Calculated properties

Experiment gives undoped HfO2 (monoclinic, P21/c) a band gap of 5.7 eV. With HSE06@PBE, we obtain for a neutral missing O atom (3-fold site) in monoclinic hafnia (24-atom simulation cell) a calculated largest eigenvalue gap in the neighborhood of the Fermi level of 3.617 eV and a calculated HOMO-LUMO energy gap ΔE$_{HL}$ of 1.901 eV. Calculations on ordered Cd$_{0.5}$Zn$_{0.5}$Se$_{0.5}$Te$_{0.5}$ (R3m) with HSE06@PBE yield a calculated largest eigenvalue gap in the neighborhood of the Fermi level of 1.350 eV and a calculated HOMO-LUMO energy gap ΔE$_{HL}$ of 1.350 eV. When W0.5Mo0.5Se2 (monolayer, P63/mmc) is measured, the optical gap is 1.65 eV (monolayer, 12 K, photoluminescence). With HSE, we obtain for ordered W$_{0.5}$Mo$_{0.5}$Se$_2$ (P-6m2) a calculated largest eigenvalue gap in the neighborhood of the Fermi level of 1.420 eV and a calculated HOMO-LUMO energy gap ΔE$_{HL}$ of 1.420 eV. Calculations on TiGeSi$_2$O$_8$ (Immm) with HSE yield a calculated largest eigenvalue gap in the neighborhood of the Fermi level of 3.424 eV and a calculated HOMO-LUMO energy gap ΔE$_{HL}$ of 3.424 eV. In the lab, GeBiSbTe4 (trigonal, R-3m) shows a band gap of 0.2 eV. Calculations on GeBiSbTe4 (R3m) with HSE06@PBE (remark: doubtful: the step to a band edge, which was taken from another method's bands, may not hold here) yield a calculated largest eigenvalue gap in the neighborhood of the Fermi level of 0.246 eV and a calculated HOMO-LUMO energy gap ΔE$_{HL}$ of 0.246 eV. With PW91, we obtain for a sheet of BiSbSeTe$_2$ a calculated largest eigenvalue gap in the neighborhood of the Fermi level of 0.718 eV and a calculated HOMO-LUMO energy gap ΔE$_{HL}$ of 0.718 eV. Calculations on α-Ga4GeO8 (C2/m) with GGA-PBEsol yield a calculated largest eigenvalue gap in the neighborhood of the Fermi level of 2.258 eV and a calculated HOMO-LUMO energy gap ΔE$_{HL}$ of 2.258 eV. With PBE+D3, we obtain for a Li substitutional on Zn in ordered Mg$_{0.75}$Zn$_{0.25}$O (Pmm2) (biaxially strained by +0.75% in (010) (hexagonal {0001}), doped at 1 in 4) a calculated largest eigenvalue gap in the neighborhood of the Fermi level of 2.409 eV and a calculated HOMO-LUMO energy gap ΔE$_{HL}$ of 0.000 eV. With GGA-PBEsol, we obtain for an Au substitutional on Ni in calcite-type nickel carbonate (1/8 substitution) a calculated largest eigenvalue gap in the neighborhood of the Fermi level of 0.564 eV and a calculated HOMO-LUMO energy gap ΔE$_{HL}$ of 0.000 eV. Experimentally, undoped MgTe (zincblende, F-43m) has a band gap of 3.4 eV (direct, low temperature). With GGA-PBEsol, we obtain for a Bi substitutional on Te in B8 magnesium telluride (1/24 substitution) a calculated largest eigenvalue gap in the neighborhood of the Fermi level of 0.663 eV and a calculated HOMO-LUMO energy gap ΔE$_{HL}$ of 0.000 eV. Measurements on undoped ZrO2 (phase not stated) find a band gap of 5.8 eV (indirect). With GGA-PBEsol, we obtain for Y substituting for Zr in rutile-type ZrO2 (P42/mnm) (1 in 8) a calculated largest eigenvalue gap in the neighborhood of the Fermi level of 3.692 eV and a calculated HOMO-LUMO energy gap ΔE$_{HL}$ of 0.000 eV. In the lab, undoped ZnIn2Se4 (thiogallate, I-4) shows a band gap of 1.74 eV (300 K, indirect, optical). Calculations on a Hf substitutional on In (site 1 of 2) in defect chalcopyrite zinc indium selenide (doped with 10% hafnium and biaxially strained by -1% in the (001) plane) with HSE yield a calculated largest eigenvalue gap in the neighborhood of the Fermi level of 1.692 eV and a calculated HOMO-LUMO energy gap ΔE$_{HL}$ of 0.000 eV. In the lab, Si0.5Ge0.5 (alloy, amorphous) shows an optical gap of 1.43 eV (film, hydrogenated a-Si,Ge:H, about 50 at.% Ge, magnetron sputtered, Tauc plot). Calculations on ordered Si$_{0.5}$Ge$_{0.5}$ (Pmma) with GGA-PBE yield a calculated largest eigenvalue gap in the neighborhood of the Fermi level of 0.256 eV and a calculated HOMO-LUMO energy gap ΔE$_{HL}$ of 0.256 eV. Experimentally, LiInS2 (Pna21) has a band gap of 3.56 eV (295 K, optical transmittance). Calculations on chalcopyrite lithium thioindate (I-42d) with r²SCAN yield a calculated largest eigenvalue gap in the neighborhood of the Fermi level of 2.742 eV and a calculated HOMO-LUMO energy gap ΔE$_{HL}$ of 2.742 eV. Calculations on ordered LiCl$_{0.75}$Br$_{0.25}$ (Cmmm) with GGA-PBEsol yield a calculated largest eigenvalue gap in the neighborhood of the Fermi level of 5.339 eV and a calculated HOMO-LUMO energy gap ΔE$_{HL}$ of 5.339 eV. As measured, undoped Ba2ScTaO6 (Fm-3m) has a band gap of 4.66 eV (powder, diffuse reflectance). With GGA-PBE, we obtain for a neutral H interstitial in Ba2ScTaO6 (P4/mmm) (30-atom cell) a calculated largest eigenvalue gap in the neighborhood of the Fermi level of 0.635 eV and a calculated HOMO-LUMO energy gap ΔE$_{HL}$ of 0.635 eV. Calculations on a neutral missing O atom (site 3 of 4) in PbSnO$_2$ (I-4m2) (32-atom simulation cell) with rVV10 yield a calculated largest eigenvalue gap in the neighborhood of the Fermi level of 0.429 eV and a calculated HOMO-LUMO energy gap ΔE$_{HL}$ of 0.000 eV. Calculations on a neutral missing Mg atom (site 2 of 2) in ordered Mg$_{0.6}$Zn$_{0.4}$O (C2/m) (30-atom simulation cell) with DFT-LDA (remark: doubtful: the moment doesn't fit the electron count, so bands are partly filled on this k-mesh) yield a calculated largest eigenvalue gap in the neighborhood of the Fermi level of 3.041 eV and a calculated HOMO-LUMO energy gap ΔE$_{HL}$ of 0.000 eV. With HSEsol, we obtain for SrCa$_2$F$_6$ (I4/mmm) a calculated largest eigenvalue gap in the neighborhood of the Fermi level of 9.023 eV and a calculated HOMO-LUMO energy gap ΔE$_{HL}$ of 9.023 eV. Calculations on MgCdZnO$_3$ (P3m1) with PBE+D3 yield a calculated largest eigenvalue gap in the neighborhood of the Fermi level of 1.128 eV and a calculated HOMO-LUMO energy gap ΔE$_{HL}$ of 1.128 eV. With WC, we obtain for LuAP (Cm) a calculated largest eigenvalue gap in the neighborhood of the Fermi level of 3.536 eV and a calculated HOMO-LUMO energy gap ΔE$_{HL}$ of 3.536 eV. Calculations on ordered Hf$_{0.25}$Zr$_{0.5}$Ti$_{0.25}$O$_2$ (I-4) with HSEsol yield a calculated largest eigenvalue gap in the neighborhood of the Fermi level of 4.931 eV and a calculated HOMO-LUMO energy gap ΔE$_{HL}$ of 4.931 eV. With PBE0, we obtain for a neutral missing Se atom (site 2 of 3) in HfSnSSe$_3$ (P3m1) (24-atom simulation cell) a calculated largest eigenvalue gap in the neighborhood of the Fermi level of 1.740 eV and a calculated HOMO-LUMO energy gap ΔE$_{HL}$ of 1.740 eV. Calculations on neutral antisite In on the Ga sublattice (site 2 of 3) in InGa$_3$Al$_2$P$_6$ (P3m1) (36-atom simulation cell) with PBEsol+D3 yield a calculated largest eigenvalue gap in the neighborhood of the Fermi level of 0.993 eV and a calculated HOMO-LUMO energy gap ΔE$_{HL}$ of 0.993 eV.